formula, symmetry, case, functional, remark, result, measured
ordered Si₀.₅Sn₀.₅, #186, -, DFT (PBE), -, volume 27.9 Å³ per atom, -
H₂SeO₃, #1, under an applied pressure of 2 GPa, PBE0@PBE, -, computed smallest direct gap 7.033 eV, -
molybdenum cobalt boride (MoCoB), #62, -, DFT (PBE), -, lattice constant a 5.736 Å; lattice constant b 3.238 Å; lattice constant c 6.601 Å, "a = 5.741, b = 3.232, c = 6.634 Å (diffraction, on the paper's own axes)"
scandium indium aluminum nitride (ScInAlN₃), #44, -, PET-OMat-S+D3(BJ) (machine-learned potential), without LO-TO splitting, top optical phonon 600 cm⁻¹, -
willemite-II Si₃N₄, -, "biaxially strained by +2.4% in the (111) plane, cell otherwise fixed", DFT (PBEsol), -, mean distance to the nearest neighbour 1.769 Å; shortest distance from N to its first shell of neighbours 1.766 Å; longest distance from N to its first shell of neighbours 1.783 Å, -
copper phosphide (CuP₂), #14, -, LDA (VWN), -, computed band gap 0.76 eV, band gap 1.55 eV (optical absorption edge at room temperature)
zirconium ruthenium carbide (ZrRu₃C), #221, -, optB86b-vdW, -, lowest optical phonon at the zone centre (negative if imaginary) 157.9 cm⁻¹, -
Co3Ni4Cu, P3m1, -3% biaxial strain in the (10-10) plane, EAM (force field), -, "energy relative to the unstrained cell 18.30 meV/atom; mean in-plane stress, positive in tension -8.995 GPa", -
GaAlNAs, P3m1, -, PBE+D3, -, volume 16.7 Å³ per atom, -
CSi₅, #44, -, PET-OMat-S (machine-learned potential), -, volume 16.5 Å³ per atom, -
lead zirconium niobium oxide (Pb₂ZrNbO₆), #123, -, DFT-LDA, -, volume 13.5 Å³ per atom, -
ordered Sb₂Se₀.₅Te₂.₅, #8, -, PET-MAD-S 1.6+D3(BJ) (machine-learned potential), -, lowest optical phonon at the zone centre (negative if imaginary) 26.92 cm⁻¹, -